According to HSE, Be$_2$W$_2$SiC$_4$ (space group P3m1, #156) has a calculated VBM–CBM gap of 0.00 eV.
According to HSEsol, LaSb3Te7Se2 (space group C2221) has a mean atomic volume of 33.9 Å³ per atom.
According to r2SCAN+U, VPtO$_4$ (space group C2/m, #12) has a ΔH$_f$ of -1.56 eV/atom.
According to AMSET without the carriers' screening of phonons (r2SCAN's bands fitted to HSE06's, with spin-orbit coupling), rhombohedral GeTe (temperature: 300, bands: hse06, carriers: holes, doping: 19) has a relative contribution of polar optical phonons to hole scattering in the pure crystal at 300 K of 61 %, an inverse hole lifetime due to polar phonons in the impurity-free crystal at 300 K of 14.9 per ps and a S (AMSET, p = 10¹⁹ cm⁻³, T = 300 K) of 249 uV/K.
At the r²SCAN level, NbP (space group I4$_1$md, #109) shows a bulk elastic modulus of 195 GPa. In experiments on it, the bulk modulus is 207 GPa (synchrotron XRD in a diamond anvil cell).
At the the Boltzmann equation for a metal (on r2SCAN's electron-phonon coupling, with PBEsol's spin-orbit correction) level, Li3BiTe (space group P4/nmm) (spin-orbit: if heavy) shows a phonon-limited electrical resistivity at 300 K (r2SCAN, including any spin-orbit correction) of 78.45 uOhm cm, a phonon-limited resistivity along the most conductive direction at 300 K of 52.45 uOhm cm, a ratio of the largest to the smallest principal resistivity of 177.96, an electron λ$_{mfp}$ (300 K, r2SCAN, any SOC correction applied) of 6.1 nm, a r2SCAN Drude scattering time τ of electrons at 300 K, including any SOC correction of 6.7 fs and a r2SCAN resistivity of a square wire of width 8 nm at 300 K, including any spin-orbit correction of 81.1 uOhm cm.
At the r²SCAN level, AgPd$_2$Co (space group P$\bar{6}$m2, #187) shows a maximum magnetic moment on an individual atom of 2.26 μB, a μ_0M_s of 0.52 T, a magnitude of the spin polarization at the Fermi level of 67 % and an energy by which FM order is favored over the best competing order of 7 meV per magnetic atom.
According to r²SCAN, NiCoB(311) (space group Fmmm, #69) has a work function Φ of 5.03 eV.
According to r²SCAN, Hf2Zr2CN3 (space group R-3m) has a bulk elastic modulus of 263 GPa.
At the r²SCAN level, Ru$_2$BaH$_6$ (space group Fd$\bar{3}$m, #227) shows a shear elastic modulus of 51.9 GPa and a modulus of elasticity in tension of 133 GPa.
At the r2SCAN+U level, MgWO4 (space group C2/m) (remark: without LO-TO splitting) shows a highest Γ-point phonon frequency of 1014 1/cm. As measured, MgWO4 (wolframite, P2/c) has a highest zone-centre phonon of 916.8 cm⁻¹ (298 K, highest Raman-active mode, Ag; infrared modes not listed, Raman spectroscopy).
According to r²SCAN, VDy$_2$LiO$_6$ (space group Pm, #6) has a crystallographic density D$_x$ of 6.28 g/cm^3 and a formation energy ΔE$_{cp}$ relative to the most competing phases of 152 meV per atom.